Computed values

Sr2AgSi (space group Amm2) by GGA-PBEsol => bulk elastic modulus 37 GPa
NbW2Si6 (space group C222) by PET-OMat-S (machine-learned potential) => formation enthalpy -0.4 eV atom⁻¹
Pd₅CdP (space group P4/mmm, No. 123) by DFT-LDA => electronic DOS in a window of about ±0.2 eV centered on the Fermi energy 0.379 states/eV per atom
Pb₃SnS₄ (space group R3̄m, No. 166), under biaxial strain of +2.4% in the (0001) plane, other dimensions fixed by GGA-PBEsol => lowest ω_opt(Γ) (< 0 if imaginary) -44.73 1/cm
HfSn₃S₇Se (space group P3m1, No. 156) by DFT-LDA (remark: doubtful: it includes the strain energy of another functional's geometry) => formation enthalpy -0.8 eV atom⁻¹
Ti2Cu (space group I4/mmm) by GGA-PBEsol => volume per atom 15 Å³ per atom
La₂Ga₃Ge (space group Pmm2, No. 25) by AM05 => electronic DOS in a window of about ±0.2 eV centered on the Fermi energy 0.352 states/eV per atom
In2GaAlP3As (space group Cm) by PBE0 => calculated minimum direct band gap 2.457 eV
Rb₂CdZnP₂ (space group P6̄m2, No. 187) by GGA-PBEsol => C44 15.22 GPa, Poisson's ratio νH in the Hill approximation 0.235, vL (polycrystal) 4.005 km/s, transverse acoustic velocity vT in polycrystalline form 2.357 km/s, elastic Debye temperature θD 257.4 K
CdIn₄Bi₄S (space group R3m, No. 160) by PET-OMAD-S (machine-learned potential) => bulk elastic modulus 36 GPa
CdHgZn₅Se₇ (space group R3m, No. 160) by GGA-PBEsol (remark: without LO-TO splitting) => highest phonon wavenumber at q = 0 (without LO–TO splitting) 237 1/cm
CaO (space group P6₃/mmc, No. 194), -0.75% (0001) biaxial strain by DFT-LDA => E(ε) − E(0) 1.409 meV per atom, mean in-plane stress σ∥ (positive = tensile) -2.359 GPa
Fr₂TiCl₆ (space group Fm3̄m, No. 225) by r2SCAN+D3(BJ) => formation enthalpy -2.2 eV atom⁻¹
GaAl₃N₄ (space group R3̄m, No. 166), -0.75% uniaxial strain parallel to [11̄00] by r2SCAN+D3(BJ) => calculated E_gap 3.8 eV [measured: Al0.75Ga0.25N (alloy, wurtzite, P63mc): band gap = 5.25 eV (film, 300 K, deep-UV photoluminescence)]
Sr₂Au₃Ga (space group Pmm2, No. 25) by optB86b-vdW (remark: doubtful: it includes the strain energy of another functional's geometry) => formation enthalpy -0.7 eV atom⁻¹
paramontroseite VO2 (space group Pnma), +2% biaxial strain in the (001) plane by MACE-MPA-0 (machine-learned potential) (remark: doubtful: it relaxed to a cell whose proportions differ from the given one's by over 8%; without LO-TO splitting) => highest phonon wavenumber at q = 0 (without LO–TO splitting) 686 1/cm [measured: unstrained VO2 (low-temperature phase, P21/c): highest zone-centre phonon = 710 cm⁻¹ (infrared-active, E perpendicular to a_m, infrared spectroscopy)]